Calculated properties

Crystal; Symmetry; Functional; Calculated electronic band gap [eV]; lab value
cubic BaZrO3; Pm-3m, no. 221; PBE0; 5.5; band gap = 4.97 eV (powder, 295 K, diffuse reflectance)